Computed values

Calculations on Sr2MnZnO2SeS in P3m1 with DFT-HSE06 yield a lattice parameter along the a axis of 4.001 Å, a cell parameter along the c axis of 23.78 Å, a density ρ of 4.417 g/cc and an average nearest-neighbor distance of 2.193 Å.
With DFT-r2SCAN, we obtain for V4W3 in No. 139 a lattice parameter along the a axis of 3.076 Å, a cell parameter along the c axis of 21.31 Å, a density ρ of 12.44 g/cc and an average nearest-neighbor distance of 2.642 Å.
Calculations on Cu4Sb4Se3STe4 in No. 6 (-2% (001) biaxial strain) with r2SCAN+D3(BJ) yield a lattice parameter along the a axis of 6.999 Å, a lattice constant b of 4.049 Å, a cell parameter along the c axis of 14.01 Å, a density ρ of 6.451 g/cc, an average nearest-neighbor distance of 2.648 Å and a shortest Te–neighbor distance in the first coordination shell of 2.581 Å.
Calculations on KFeO6Cl in No. 149 (external pressure of 5 GPa) with DFT-HSE06 yield a lattice parameter along the a axis of 4.641 Å, a cell parameter along the c axis of 5.706 Å, a density ρ of 3.531 g/cc, an average nearest-neighbor distance of 1.766 Å and an avg. NN distance at the Cl site (6 neighbors) of 1.637 Å.
With DFT-r2SCAN, we obtain for Zn5SeTe4 in No. 8 a lattice parameter along the a axis of 14.12 Å, a lattice constant b of 4.267 Å, a cell parameter along the c axis of 10.43 Å, a density ρ of 5.571 g/cc, an average nearest-neighbor distance of 2.573 Å and an angle between the a and c axes of the conventional cell of 119.6 degrees.
With DFT-PBEsol, we obtain for Fe2Si (diiron silicide) in No. 164 (-0.5% (0001) biaxial strain) a lattice parameter along the a axis of 3.865 Å, a cell parameter along the c axis of 4.793 Å, a density ρ of 7.486 g/cc, an average nearest-neighbor distance of 2.353 Å, a shortest Fe–neighbor distance in the first coordination shell of 2.335 Å and a longest Fe bond length in the first coordination shell of 2.409 Å. In the lab, unstrained Fe2Si (hexagonal, P-3m1) shows a = 4.052 Å. In the lab, unstrained Fe2Si (phase not stated) shows a density of 7 g/cm³.
Calculations on MnFe5CoGe in No. 6 with DFT-PBEsol yield a lattice parameter along the a axis of 6.884 Å, a lattice constant b of 3.975 Å, a cell parameter along the c axis of 6.908 Å, a density ρ of 8.674 g/cc, an average nearest-neighbor distance of 2.404 Å and an angle between the a and c axes of the conventional cell of 109.4 degrees.
Calculations on Zn2Hg2SSe3 in No. 156 with DFT-HSE06 yield a lattice parameter along the a axis of 4.145 Å, a cell parameter along the c axis of 13.65 Å, a density ρ of 6.548 g/cc, an average nearest-neighbor distance of 2.480 Å, a shortest S–neighbor distance in the first coordination shell of 2.345 Å and a longest S bond length in the first coordination shell of 2.564 Å.
With r2SCAN+D3(BJ), we obtain for HfZr3STe7 in No. 156 (external pressure of 6 GPa) a lattice parameter along the a axis of 3.789 Å, a cell parameter along the c axis of 24.87 Å, a density ρ of 7.398 g/cc, an average nearest-neighbor distance of 2.789 Å, a shortest S–neighbor distance in the first coordination shell of 2.539 Å and a longest S bond length in the first coordination shell of 2.539 Å.
With DFT-PBEsol, we obtain for FeGa4Al in No. 140 (+3% strain applied along the [110] axis) a lattice parameter along the a axis of 6.276 Å, a cell parameter along the c axis of 9.434 Å, a density ρ of 6.471 g/cc, an average nearest-neighbor distance of 2.490 Å, a shortest Al–neighbor distance in the first coordination shell of 2.358 Å and a longest Al bond length in the first coordination shell of 2.358 Å.
Calculations on C4H7I2NTe2 in Cc with DFT-HSE06 yield a lattice parameter along the a axis of 18.68 Å, a lattice constant b of 6.428 Å, a cell parameter along the c axis of 13.60 Å, a density ρ of 3.156 g/cc, an average nearest-neighbor distance of 1.482 Å and an angle between the a and c axes of the conventional cell of 131.9 degrees.
Calculations on Na2TlNbO4 in No. 121 (-1% (110) biaxial strain) with DFT-HSE06 yield a lattice parameter along the a axis of 5.873 Å, a cell parameter along the c axis of 7.803 Å, a density ρ of 5.027 g/cc, an average nearest-neighbor distance of 2.088 Å, a shortest Tl–neighbor distance in the first coordination shell of 2.821 Å and a longest Tl bond length in the first coordination shell of 3.266 Å.
With DFT-r2SCAN, we obtain for Ti2Ru3Ni2Al3 in No. 99 a lattice parameter along the a axis of 3.027 Å, a cell parameter along the c axis of 14.49 Å, a density ρ of 7.466 g/cc and an average nearest-neighbor distance of 2.566 Å.
Calculations on SnGe4Te5 in No. 8 (+2% strain applied along the [100] axis) with DFT-PBEsol yield a lattice parameter along the a axis of 7.592 Å, a lattice constant b of 4.206 Å, a cell parameter along the c axis of 17.34 Å, a density ρ of 6.332 g/cc, an average nearest-neighbor distance of 2.846 Å and a shortest Te–neighbor distance in the first coordination shell of 2.816 Å.
Calculations on ilmenite NiTiO3 in R-3 (+1% uniaxial strain along [0001]) with DFT-HSE06 yield a lattice parameter along the a axis of 5.015 Å, a cell parameter along the c axis of 13.93 Å, a density ρ of 5.075 g/cc, an average nearest-neighbor distance of 1.898 Å, a shortest Ti–neighbor distance in the first coordination shell of 1.859 Å and a longest Ti bond length in the first coordination shell of 2.096 Å. Experiment gives unstrained NiTiO3 (hexagonal, R-3) a density of 5 g/cm³ (298 K). Experiment gives unstrained NiTiO3 (ilmenite type, R-3) a = 5.039, c = 13.811 Å.
Calculations on PdPt3Si4 in No. 2 (-1.5% strain applied along the [100] axis) with DFT-r2SCAN yield a lattice parameter along the a axis of 6.544 Å, a lattice constant b of 6.668 Å, a cell parameter along the c axis of 6.987 Å, a density ρ of 11.19 g/cc, an average nearest-neighbor distance of 2.418 Å and a shortest Pt–neighbor distance in the first coordination shell of 2.403 Å.
Calculations on C10Br8N2 in No. 14 with r2SCAN+D3(BJ) yield a lattice parameter along the a axis of 6.067 Å, a lattice constant b of 10.69 Å, a cell parameter along the c axis of 12.84 Å, a density ρ of 3.144 g/cc, an average nearest-neighbor distance of 1.583 Å and an angle between the a and c axes of the conventional cell of 92.86 degrees.
Calculations on RuCo3Ag in No. 160 with DFT-r2SCAN yield a lattice parameter along the a axis of 2.633 Å, a cell parameter along the c axis of 32.31 Å, a density ρ of 9.905 g/cc, an average nearest-neighbor distance of 2.518 Å, a shortest Co–neighbor distance in the first coordination shell of 2.442 Å and a longest Co bond length in the first coordination shell of 2.767 Å.
With DFT-PBEsol, we obtain for U2O2Cl5 in No. 65 a lattice parameter along the a axis of 8.301 Å, a lattice constant b of 13.67 Å, a cell parameter along the c axis of 4.095 Å, a density ρ of 4.898 g/cc and an average nearest-neighbor distance of 2.416 Å. Experiment gives it a = 8.431, b = 13.663, c = 4.106 Å (X-ray diffraction, on the paper's own axes).
Calculations on Bi2SbTe3 in No. 164 with r2SCAN+rVV10 yield a lattice parameter along the a axis of 4.391 Å, a cell parameter along the c axis of 24.66 Å, a density ρ of 7.439 g/cc and an average nearest-neighbor distance of 3.076 Å.
Calculations on In5P3Sb2 in No. 44 (+1.5% (001) biaxial strain) with DFT-r2SCAN yield a lattice parameter along the a axis of 4.420 Å, a lattice constant b of 22.21 Å, a cell parameter along the c axis of 6.027 Å, a density ρ of 5.112 g/cc, an average nearest-neighbor distance of 2.617 Å and a shortest In–neighbor distance in the first coordination shell of 2.565 Å.
With DFT-HSE06, we obtain for La3LuSc2O9 in P3m1 (-3% biaxial strain in the (0001) plane) a lattice parameter along the a axis of 3.603 Å, a cell parameter along the c axis of 18.21 Å, a density ρ of 6.698 g/cc, an average nearest-neighbor distance of 2.240 Å, a shortest Sc–neighbor distance in the first coordination shell of 2.057 Å and a longest Sc bond length in the first coordination shell of 2.464 Å.
With DFT-r2SCAN, we obtain for Ta2Se3 in No. 11 a lattice parameter along the a axis of 6.613 Å, a lattice constant b of 3.426 Å, a cell parameter along the c axis of 9.271 Å, a density ρ of 9.779 g/cc, an average nearest-neighbor distance of 2.574 Å and an angle between the a and c axes of the conventional cell of 104.5 degrees. In experiments on Ta2Se3 (P21/m), a = 6.495, b = 3.408, c = 9.206 Å (cell quoted from ICSD 42982, on the paper's own axes) and the density is 10.04 g/cm³ (Mo2S3 type, X-ray density, X-ray diffraction).
With DFT-r2SCAN, we obtain for Y4Rh3Pt in P4/mmm (+3% biaxial strain in the (110) plane) a lattice parameter along the a axis of 4.848 Å, a cell parameter along the c axis of 7.112 Å, a density ρ of 8.552 g/cc, an average nearest-neighbor distance of 3.001 Å, a shortest Y–neighbor distance in the first coordination shell of 2.996 Å and a longest Y bond length in the first coordination shell of 3.016 Å.